Computed values

| Formula | Symmetry | System | Functional | Remark | Result | measured |
|---|---|---|---|---|---|---|
| PdTe | Fm$\bar{3}$m | biaxially strained by +0.5% in the (001) plane | GGA-PBEsol | - | lowest zone-center optical phonon frequency (negative if imaginary) 139.2 cm⁻¹ | - |
| IrPd$_{3}$Ge$_{2}$Si$_{2}$ | P4mm | - | PET-OMat-S (machine-learned potential) | without LO-TO splitting | ω$_{max}$(Γ) 383 cm⁻¹ | - |
| PtTa$_{2}$Te$_{6}$ | P$\bar{1}$ | - | vdW-DF | - | electronic density of states near the Fermi level (within about 0.2 eV) 0.488 states/eV per atom | - |
| tetragonal perovskite SrRuO$_{3}$ | I4/mcm | external pressure of 4.5 GPa | LDA | - | electronic density of states near the Fermi level (within about 0.2 eV) 0.743 states/eV per atom; spin polarisation in the vicinity of the Fermi level -10.53 %; largest local magnetic moment (spin contribution) 0.801 μ_B | SrRuO3 (Pnma) at ambient pressure: ordered moment = 1.4 μB (for Ru, neutron powder diffraction) |